DFT results

WC run on Li2TaNbO6 (#146), under uniaxial strain of +3% in the [0001] direction finished: theoretical smallest direct gap = 3.482 eV
PBE run on alpha-cristobalite germanium dioxide (#92) finished: theoretical band gap = 3.3 eV [expt.: GeO2 (rutile, P42/mnm): band gap 4.68 eV]
PBEsol run on CSi2O6 (#21) finished: ΔEf = -2.2 eV/atom
MACE-MPA-0 (machine-learned potential) run on GaBP2 (#115) finished: G_Hill = 50.26 GPa, Young's modulus E in the Hill approximation = 128.4 GPa, elastic stiffness coefficient c11 = 155.4 GPa, elastic stiffness coefficient c12 = 39.07 GPa, elastic stiffness coefficient c13 = 78.78 GPa, elastic stiffness coefficient c33 = 179.8 GPa
PBE run on Ge3CO8 (#5) (remark: doubtful) finished: direction-averaged hole mass mh (harmonic mean) = 3.008 m₀
rev-vdW-DF2 run on SnTiTe4 (#164) finished: a-axis lattice constant = 3.969 Å, c = 12.97 Å, calculated density = 6.355 g/cm3, ⟨dNN⟩ = 2.877 Å, minimum first-shell coordination distance d_min of Te = 2.808 Å, longest Te–X distance (X = first-shell neighbor) = 2.946 Å
EAM (force field) run on FeCoPtNi5 (#123), uniaxial ε_[110] = +2.4%, ε⊥ = 0 finished: E_strained − E_unstrained = 5.519 meV/atom, uniaxial tensile stress (negative in compression) = 6.243 GPa
PBEsol run on GeSe (germanium selenide), two-dimensional (2D) nanosheet, uniaxial ε = +3% along the shortest lattice translation (remark: doubtful: the k-points may have missed a band edge, or a crossing of bands) finished: conduction band minimum below the vacuum level = 3.6 eV
PBE run on YKO2 (P63/mmc), at 1.5 GPa finished: average volume per atom = 19 A^3/atom
rev-vdW-DF2 run on hexagonal GeSb2Te4 (R-3m) finished: calculated density = 6.306 g/cm3, ⟨dNN⟩ = 3.008 Å, a-axis lattice constant = 4.286 Å, c = 41.04 Å, average Ge-site bond length (6 nearest neighbors) = 2.997 Å [expt.: density 6.467 g/cm³ (stable, layered, calculated from lattice parameters), a = 4.25, c = 41 Å (trigonal)]
LAK run on HfSnNO (#160) (remark: doubtful: it includes the strain energy of another functional's geometry) finished: ΔEf = -1.7 eV/atom
WC run on BiAlAsSb (#160) finished: theoretical band gap = 0.0 eV
PBE run on rutile nickel fluoride (#136) finished: largest single-site spin moment (m_max) = 1.639 Bohr magnetons [expt.: ordered moment 1.96 μB (rutile with small orthorhombic distortion below TN, single crystal, for Ni, 10 K, high-energy nonresonant magnetic x-ray diffraction)]
PBEsol run on Ag3Cu3Sn2 (Pmm2), -1% biaxial strain in the (001) plane finished: longest Ag–X distance (X = first-shell neighbor) = 3.038 Å, lattice strain perpendicular to the (001) planes = 1.495 %
PBEsol run on ZrRe2O8, two-dimensional (2D) nanosheet finished: DOS near EF (about ±0.2 eV) = 0.394 states/eV per atom
PET-OMat-S (machine-learned potential) run on SnGe5N8 (#166), under uniaxial strain of -1% in the [1-100] direction finished: E_strained − E_unstrained = 1.244 meV/atom, uniaxial tensile stress (negative in compression) = -3.676 GPa